{"formula": "wurtzite GaN with 4.17% Mg and 4.17% Hf on the cation sublattice", "case": "zero stress, one Ga₄₄Mg₂Hf₂N₄₈ special quasirandom structure (SQS)", "xc": "r²SCAN", "remark": "not checked against measurements", "a lattice parameter [Å]": 3.208, "lattice parameter c [Å]": 5.199}
{"formula": "zinc blende Al0.75Sc0.25N with Zr on 6.25% of the cation sites and compensating vacancies on 2.08% of the cation sites", "case": "stress-free, one quasi-random Al32Sc12Zr3N48 cell", "xc": "r²SCAN", "remark": "not checked against measurements", "a lattice parameter [Å]": 4.543}
{"formula": "anatase TiO₂:Zr (2 Zr_Ti per 8 f.u.)", "case": "one SQS supercell relaxed to zero stress, P1̄ symmetry, parent anatase axes, a ≤ b", "xc": "r²SCAN+rVV10", "remark": "not checked against measurements", "unit cell parameter a [Å]": 3.829, "b-axis length [Å]": 3.831, "c [Å]": 9.861, "volume per formula unit [Å3]": 36.16, "maximum deviation of the cell angles from 90° [deg]": 0.2}
{"formula": "polar orthorhombic (Pca21) HfO₂ with Dy on 6.25% of the cation sites and compensating vacancies on 1.56% of the O sites", "case": "zero stress, one Hf₃₀Dy₂O₆₃ special quasirandom structure (SQS)", "xc": "r²SCAN+rVV10", "remark": "not checked against measurements", "a lattice parameter [Å]": 5.247, "b-axis lattice constant [Å]": 5.034, "lattice parameter c [Å]": 5.073}
{"formula": "lutetium-doped wurtzite AlN (16.7% of cation sites)", "case": "(0001) film, equibiaxial strain 0%, one SQS realization, cell contents Al₄₀Lu₈N₄₈", "xc": "r²SCAN", "remark": "not checked against measurements", "a lattice parameter [Å]": 3.211, "lattice parameter c [Å]": 5.056}
{"formula": "ferroelectric ZrO₂ (space group Pca2_1) with lanthanum on 12.5% of the cation sites filling contiguous a-normal cation layers in succession and compensated by vacancies on 3.12% of the oxygen sites", "case": "fully relaxed Zr₂₈La₄O₆₂ supercell", "xc": "r²SCAN", "remark": "not checked against measurements; a more distorted form of the stress-free polar phase is lower", "a lattice parameter [Å]": 5.324, "b-axis lattice constant [Å]": 5.162, "lattice parameter c [Å]": 5.161}
{"formula": "Al₀.₇₅Sc₀.₂₅N with 8.33% cation-site B doping in the layered-hexagonal (h-BN-type) phase, layers held planar", "case": "film constrained in plane to the (0001) net of the wurtzite phase, equibiaxial strain -1%, alloy modeled by one Al₃₂Sc₁₂B₄N₄₈ SQS", "xc": "LDA", "remark": "not checked against measurements", "a lattice parameter [Å]": 3.154, "lattice parameter c [Å]": 4.530}
{"formula": "NaTl-type LiZn", "xc": "PBEsol", "unit-cell parameter a [Å]": 6.056, "experimental value": "a = 6.209 Å"}
{"formula": "layered hexagonal (held flat) AlN with Ga on 8.33% of the cation sites", "case": "stress-free, one quasi-random Al44Ga4N48 cell", "xc": "PBEsol", "a lattice parameter [Å]": 3.302, "lattice parameter c [Å]": 4.186}
{"formula": "Ti-substituted Pca2₁ HfO₂, 6.25% of cation sites", "case": "(111) film, equibiaxial strain -1%, one SQS realization, cell contents Hf₃₀Ti₂O₆₄", "xc": "r²SCAN", "remark": "not checked against measurements", "a lattice parameter [Å]": 5.216, "b-axis lattice constant [Å]": 4.991, "lattice parameter c [Å]": 5.027}
{"formula": "Heusler Au₂InLu", "xc": "PBEsol", "unit-cell parameter a [Å]": 6.809, "experimental value": "a = 6.822 Å"}
{"formula": "Al₀.₇₅Sc₀.₂₅N with 33.3% cation-site Ga doping in the layered-hexagonal (h-BN-type) phase, layers held planar", "case": "zero stress, one Al₂₀Ga₁₆Sc₁₂N₄₈ special quasirandom structure (SQS)", "xc": "r²SCAN", "a lattice parameter [Å]": 3.408, "lattice parameter c [Å]": 4.399}
{"formula": "beryllium-doped wurtzite ZnO (16.7% of cation sites)", "case": "zero stress, one Zn₄₀Be₈O₄₈ special quasirandom structure (SQS)", "xc": "r²SCAN+rVV10", "remark": "not checked against measurements", "a lattice parameter [Å]": 3.132, "lattice parameter c [Å]": 5.051}
{"formula": "indium-doped wurtzite Al₀.₇₅Sc₀.₂₅N (2.08% of cation sites)", "case": "zero stress, one Al₃₅Sc₁₂InN₄₈ special quasirandom structure (SQS)", "xc": "r²SCAN", "remark": "not checked against measurements", "a lattice parameter [Å]": 3.229, "lattice parameter c [Å]": 5.036}
{"formula": "wurtzite Al₀.₆₇Sc₀.₃₃N co-doped with Mg on 2.08% of cation sites and O on 2.08% of anion sites", "case": "zero stress, one Al₃₁Sc₁₆MgN₄₇O special quasirandom structure (SQS)", "xc": "LDA", "remark": "not checked against measurements", "a lattice parameter [Å]": 3.252, "lattice parameter c [Å]": 4.908}
{"formula": "yttrium-doped wurtzite AlN (8.33% of cation sites)", "case": "(0001) film, equibiaxial strain -3%, one SQS realization, cell contents Al₄₄Y₄N₄₈", "xc": "PBEsol", "remark": "not checked against measurements", "a lattice parameter [Å]": 3.079, "lattice parameter c [Å]": 5.135}
{"formula": "Heusler ScPd2In", "sg": "Fm-3m", "xc": "RPBE", "remark": "the lattice has imaginary phonons at 295 K in one or more functionals", "unit-cell parameter a [Å]": 6.651}
{"formula": "(Sc, Ta) co-doped anatase TiO₂ (1 Sc_Ti + 1 Ta_Ti in 16 f.u.)", "case": "minimum-energy arrangement among those tried, cell and ions relaxed to zero stress, Pmm2, a ≤ b along the undistorted anatase axes", "xc": "PBEsol", "remark": "not checked against measurements", "unit cell parameter a [Å]": 3.786, "b-axis length [Å]": 3.793, "c [Å]": 9.639, "volume per formula unit [Å3]": 34.60}
{"formula": "HgTl", "sg": "Pm3̄m", "xc": "PBEsol", "unit-cell parameter a [Å]": 3.750, "experimental value": "a = 3.715 Å (diffraction)"}
{"formula": "Hg", "sg": "R3̄m", "xc": "r²SCAN", "remark": "the lattice has imaginary phonons at 295 K in one or more functionals", "lattice parameter a (hexagonal setting) [Å]": 3.909, "c_hex [Å]": 6.080}
{"formula": "layered hexagonal AlN co-doped with 12.5 cat% Zn and 4.17 cat% Mo, held flat", "case": "zero stress, one Al₄₀Zn₆Mo₂N₄₈ special quasirandom structure (SQS)", "xc": "r²SCAN+rVV10", "remark": "not checked against measurements", "a lattice parameter [Å]": 3.308, "lattice parameter c [Å]": 4.251}
{"formula": "yttrium-doped wurtzite Al₀.₈₃Sc₀.₁₇N (2.08% of cation sites)", "case": "zero stress, one Al₃₉Sc₈YN₄₈ special quasirandom structure (SQS)", "xc": "PBEsol", "remark": "not checked against measurements", "a lattice parameter [Å]": 3.199, "lattice parameter c [Å]": 5.020}
{"formula": "hcp Hf", "sg": "P63/mmc", "xc": "r²SCAN", "unit-cell parameter a [Å]": 3.199, "c [Å]": 5.046, "experimental value": "a = 3.2, c = 5.06 Å (hcp, 293 K)"}
{"formula": "rock-salt MgO supercell with 4 of its 16 Mg atoms replaced by Be", "case": "(111) epilayer with +1% biaxial strain, single SQS realization, P1 symmetry, pseudocubic lattice constants a ≤ b ≤ c", "xc": "LDA", "remark": "not checked against measurements; for one orientation of the dopants", "unit cell parameter a [Å]": 4.137, "b-axis length [Å]": 4.141, "c [Å]": 4.165, "volume per formula unit [Å3]": 17.82, "maximum deviation of the cell angles from 90° [deg]": 1.9}
{"formula": "polar orthorhombic (Pca21) HfO2 with Er on 6.25% of the cation sites and compensating vacancies on 1.56% of the O sites", "case": "(111) film at 0% biaxial strain, one quasi-random Hf30Er2O63 cell", "xc": "r²SCAN", "remark": "not checked against measurements", "a lattice parameter [Å]": 5.255, "b-axis lattice constant [Å]": 5.046, "lattice parameter c [Å]": 5.093}
{"formula": "polar orthorhombic (Pca21) ZrO2 with Si on 6.25% of the cation sites and uncompensated vacancies on 3.12% of the O sites", "case": "stress-free, one quasi-random Zr30Si2O62 cell", "xc": "LDA", "remark": "not checked against measurements", "a lattice parameter [Å]": 5.200, "b-axis lattice constant [Å]": 4.995, "lattice parameter c [Å]": 5.000}
{"formula": "wurtzite GaN with Mg on 8.33% of the cation sites and Zr on 8.33% of the cation sites", "case": "(0001) film at 0% biaxial strain, one quasi-random Ga40Mg4Zr4N48 cell", "xc": "PBEsol", "remark": "not checked against measurements", "a lattice parameter [Å]": 3.237, "lattice parameter c [Å]": 5.201}
{"formula": "wurtzite Al₀.₇₅Sc₀.₂₅N with 8.33% Mg and 8.33% Ti on the cation sublattice", "case": "zero stress, one Al₂₈Sc₁₂Ti₄Mg₄N₄₈ special quasirandom structure (SQS)", "xc": "r²SCAN", "remark": "not checked against measurements", "a lattice parameter [Å]": 3.272, "lattice parameter c [Å]": 4.998}
{"formula": "Al₀.₇₅Sc₀.₂₅N with 8.33% cation-site Y doping in the layered-hexagonal (h-BN-type) phase, layers held planar", "case": "zero stress, one Al₃₂Sc₁₂Y₄N₄₈ special quasirandom structure (SQS)", "xc": "PBEsol", "remark": "not checked against measurements", "a lattice parameter [Å]": 3.460, "lattice parameter c [Å]": 4.327}
{"formula": "polar Pca2₁ phase of ZrO₂ with 12.5 cat.% Ga and F on 6.25% of anion sites", "case": "zero stress, one Zr₂₈Ga₄O₆₀F₄ special quasirandom structure (SQS)", "xc": "r²SCAN+rVV10", "remark": "not checked against measurements", "a lattice parameter [Å]": 5.297, "b-axis lattice constant [Å]": 5.031, "lattice parameter c [Å]": 5.079}
{"formula": "rutile TiO₂ with 4 Ti replaced by Al and 2 oxygen vacancies in a supercell of 12 formula units", "case": "lowest arrangement found, stress-free, space group Pmma, the ideal rutile cell's axes a ≤ b", "xc": "PBEsol", "remark": "not checked against measurements", "unit cell parameter a [Å]": 4.536, "b-axis length [Å]": 4.536, "c [Å]": 2.936, "volume per formula unit [Å3]": 30.14, "maximum deviation of the cell angles from 90° [deg]": 3.7}
{"formula": "rs-Al₀.₆₇Sc₀.₃₃N with 2.08 cation% Ca and 2.08 cation% Hf", "case": "zero stress, one Al₃₀Sc₁₆HfCaN₄₈ special quasirandom structure (SQS)", "xc": "PBEsol", "remark": "not checked against measurements", "a lattice parameter [Å]": 4.242}